{"formula": "CuI", "sg": "P3m1", "case": "-1% biaxial strain in the (0001) plane", "xc": "MACE-MPA-0+D3(BJ) (machine-learned potential)", "volume per atom [Å³/atom]": 24.9, "lab value": "unstrained CuI (F-43m): volume = 29.08 Å³/atom (diffraction)"}
{"formula": "L12 Fe3Ni", "case": "at a pressure of 3 GPa", "xc": "EAM (force field)", "volume per atom [Å³/atom]": 11.3}
{"formula": "CoNi4Si10", "sg": "R-3m", "xc": "MACE-MPA-0 (machine-learned potential)", "volume per atom [Å³/atom]": 13.3}
{"formula": "MgVAsO6", "sg": "Cm", "xc": "PET-OMAD-S (machine-learned potential)", "volume per atom [Å³/atom]": 12.6}
{"formula": "P3-NaVS2", "xc": "PBE", "volume per atom [Å³/atom]": 18.4, "lab value": "volume = 16.98 Å³/atom (diffraction)"}
{"formula": "NdPd2Si2", "sg": "#139", "case": "(001) biaxial strain, ε = +0.8%", "xc": "SevenNet-0 (machine-learned potential)", "volume per atom [Å³/atom]": 18.1}
{"formula": "ScGa2AlO6", "sg": "R3", "xc": "PBE", "volume per atom [Å³/atom]": 10.2}
{"formula": "InGaAs2", "sg": "#8", "xc": "PBE", "volume per atom [Å³/atom]": 26.6}
{"formula": "ScBi2AlO6", "sg": "#146", "case": "(0001) biaxial strain, ε = +3%", "xc": "SCAN", "volume per atom [Å³/atom]": 12.9}
{"formula": "Zr2AlC MAX phase", "sg": "#194", "case": "-1% [0001] uniaxial strain", "xc": "r2SCAN", "volume per atom [Å³/atom]": 17.3}
{"formula": "BaSrRu2O6", "sg": "#123", "case": "+1% [110] uniaxial strain", "xc": "PBE", "volume per atom [Å³/atom]": 12.9}
{"formula": "CuAu-ordered Ga2SbAs", "sg": "#115", "xc": "PET-OMat-S (machine-learned potential)", "volume per atom [Å³/atom]": 26.9}